DFT results

rhombohedral strontium titanate (R-3, rhombohedral), (11-20) surface plane, thickness t = 10.7 Å by HSE06 => computed smallest direct gap 5.242 eV; vs experiment: bulk SrTiO3 (perovskite, Pm-3m): smallest direct gap 3.75 eV (ellipsometry)
Al6PAs5 (Cm), (010) surface, 18.0 Å film by HSE06 => computed smallest direct gap 2.169 eV
tetragonal Al2AsBi (I-42d, tetragonal), (110) surface plane, thickness t = 6.4 Å by HSE06 => computed smallest direct gap 0.529 eV
monoclinic CdGa2SnO6 (C2/c, monoclinic) by HSE06 => computed smallest direct gap 3.558 eV
orthorhombic Ca2CdSbBi (Cmc2_1, orthorhombic), (100) surface plane, thickness t = 9.3 Å by r²SCAN => computed smallest direct gap 0.694 eV
cubic Rb2PdF6 (Fm-3m, cubic), (111) surface plane, thickness t = 9.9 Å by sX-LDA => computed smallest direct gap 5.294 eV
rhombohedral Cd3ZnSTe3 (R3m, rhombohedral) by LDA => computed smallest direct gap 0.204 eV
HfZr4Se10 (C2/m), sheet, 1 layer by rVV10 => computed smallest direct gap 0.554 eV
Ba2SnTe3 (P-3m1) by HISS+SOC => computed smallest direct gap 1.913 eV
trigonal HfSTe (P3m1, trigonal), two-dimensional crystal, number of layers: 1 by HSE06+D3(BJ) => computed smallest direct gap 1.223 eV
rhombohedral Mg2Zn3Se4Te (R3m, rhombohedral) by HSEsol+SOC => computed smallest direct gap 1.119 eV, hole mass (harmonic mean over directions) 0.400 m_e
tetragonal AgZn2GaS4 (I-42m, tetragonal), (100) surface plane, thickness t = 5.5 Å by HSE06 => computed smallest direct gap 2.654 eV
tetragonal Ra2GeO4 (I4/mmm, tetragonal), (001) surface plane, thickness t = 13.3 Å by HISS => computed smallest direct gap 3.632 eV
monoclinic BaO6Br2 (C2/c, monoclinic) by HSE06 => computed smallest direct gap 6.203 eV
AuCuF6 (P21/c) by HISS => computed smallest direct gap 0.734 eV
PbSeO4 (P21/c), (001) surface, 7.0 Å film by HSE06 => computed smallest direct gap 4.964 eV; vs experiment: bulk PbSeO4 (P21/c): band gap 4.3 eV (powder, diffuse reflectance)
orthorhombic In2AlAs3 (Cmc2_1, orthorhombic), (110) surface plane, thickness t = 12.4 Å by optB88-vdW => computed smallest direct gap 1.034 eV
monoclinic CaPS3 (C2/m, monoclinic) by MS-B86bl => computed smallest direct gap 3.037 eV
monoclinic AuGaS2 (Cc, monoclinic) by GW (G0W0@r²SCAN) => computed smallest direct gap 2.909 eV
CsHSe, slab cut parallel to the (100) plane, about 10 Å thick, orientation given in the ordered crystal's axes, with sodium in place of the outermost cesium by HSE06 => computed smallest direct gap 3.469 eV
tetragonal RbCl2F (P4/mmm, tetragonal), (110) surface plane, thickness t = 16.8 Å by r²SCAN+rVV10 => computed smallest direct gap 2.768 eV
β-UCdO4, (010) surface plane, thickness t = 14.1 Å by LDA+SOC => computed smallest direct gap 1.634 eV
orthorhombic InGa3AlP5 (Imm2, orthorhombic), (100) surface plane, thickness t = 5.9 Å by HSE06 => computed smallest direct gap 1.246 eV
monoclinic LaBiO2Se (P2_1/m, monoclinic), (010) surface plane, thickness t = 4.1 Å by HSE06 => computed smallest direct gap 3.383 eV